K3SbTe3 (P213): calculated and measured properties

### Volume
| source | value | notes |
|---|---|---|
| measured | 40.09 Å³/atom | diffraction |
| r²SCAN | 40.85 Å³/atom | calculated |
| r2SCAN+rVV10 | 39.07 Å³/atom | calculated |
| HSEsol | 39.31 Å³/atom | calculated |